First-principles data

| Compound | Symmetry | System | measured | Method | Remark | Result |
|---|---|---|---|---|---|---|
| C₃H₃IN₂O₃ | #11 | - | - | r2SCAN+D3(BJ) | doubtful | hole mass (harmonic mean over directions) 2.094 m_e |
| Au₅Si (gold silicide) | #12 | - | - | PBEsol | - | volume 16.8 Å³/atom |
| Ag₂GeS₃ | #36 | - | smallest direct gap 2.13 eV (powder, UV-vis diffuse reflectance) | HSE06 | - | calculated smallest direct gap 1.861 eV |
| MnFeCo6 | Cmmm | - | - | MEAM (force field) | - | shear modulus (Hill average) 72.61 GPa; Young's modulus (Hill average) 193.5 GPa; Poisson's ratio (Hill average) 0.333; longitudinal speed of sound in a polycrystal 5.811 km/s; transverse speed of sound in a polycrystal 2.911 km/s; elastic Debye temperature 433.9 K |
| hydrogen bromide phase III | - | (001) biaxial strain, ε = -2.4% | - | LDA | - | calculated smallest direct gap 4.178 eV |
| K2PdS2 | Pbam | - | - | HSE06 | - | calculated band gap 2.22 eV |
| tungsten disilicide (WSi₂) | #62 | (001) biaxial strain, ε = -0.8% | unstrained WSi2 (I4/mmm): volume 13.48 Å³/atom (diffraction) | PET-OMat-S (machine-learned potential) | - | volume 14.2 Å³/atom |
| intermetallic Ru₂RhAl₄ | #166 | - | - | vdW-DF3-opt1 | - | volume 14.8 Å³/atom |
| W₄GaGeC₂ | #187 | - | - | PBEsol | - | density of states within about 0.2 eV of the Fermi level 0.467 states/eV per atom |
| La2CCl2 | P-3m1 | on the lattice of Gd2CCl2 | - | HISS | - | electron effective mass 0.44 m_e |
| Pb₅HgSeTe₅ | #156 | - | - | HSE06 | - | calculated smallest direct gap 1.219 eV; hole mass (harmonic mean over directions) 1.556 m_e |
| CaTlInPbI₆ | #146 | - | - | r2SCAN | doubtful | hole mass (harmonic mean over directions) 4.983 m_e |
| Pt3AuPd2Cu6 | I4mm | +3% biaxial strain in the (100) plane | - | r2SCAN | - | calculated band gap 0.00 eV |
| K3Na2AuO2Te | P-4m2 | -1% biaxial strain in the (001) plane | - | r2SCAN | - | electron effective mass 1.03 m_e |
| NaAuC₂ (sodium gold carbide) | #123 | (001) biaxial strain, ε_∥ = +2%, ε_⊥ = 0 | - | LDA | - | calculated band gap 1.49 eV |
| Sr₃MnN₃ (strontium manganese nitride) | #176 | ferromagnetic | - | PBEsol | - | magnetic moment 0.16 μB/atom |
| In7NP3As3 | R3m | - | - | SevenNet-0 (machine-learned potential) | - | bulk modulus 51 GPa |
| orthorhombic MnCoSi | Pnma | +2% uniaxial strain along [010] | unstrained MnCoSi (Pnma): volume 12.27 Å³/atom (diffraction) | r2SCAN | - | volume 12.1 Å³/atom |
| ε-iron | - | uniaxial strain ∥ [1-100]: +2% | - | EAM (force field) | - | energy relative to the unstrained cell 0.705 meV/atom; uniaxial stress, positive in tension 1.088 GPa |
| Pb₃SnSeTe₂S | #5 | - | - | PET-OMat-S (machine-learned potential) | - | highest zone-centre vibration of the computed cell 177.7 cm⁻¹ |
| Sr₂HfTiO₆ (strontium hafnium titanium oxide) | #123 | pressure: 2.5 GPa | - | r2SCAN | - | onset of strong absorption (10 per μm) 3.647 eV; reflectance at 589 nm 15.16 %; refractive index at 589 nm 2.275; extinction coefficient at 589 nm 0.000; refractive index at 193 nm 2.127; extinction coefficient at 193 nm 0.571 |
| cubic perovskite rubidium cadmium chloride | - | - | RbCdCl3 (Pnma): formation enthalpy -856.3 kJ/mol (by solution calorimetry) | LDA | doubtful: it includes the strain energy of another functional's geometry | formation energy -1.61 eV/atom |
| intermetallic Ti₄Co₂AgIn₄ | #10 | (001) biaxial strain, ε = +1.2% | - | r2SCAN | - | volume 17.8 Å³/atom |
| Pb₇Se₃Te₄ | #166 | uniaxial strain ∥ [0001]: +1.6% | - | PBEsol | - | electron effective mass 0.12 m_e |